crystal, space group, lab value, theory, mean atomic volume [Å^3/atom]
MgPb₂, P6̄m2, -, DFT-PBEsol, 27.3
LiPZn, F4̄3m, volume = 16.08 Å³/atom (diffraction), DFT-r2SCAN, 15.5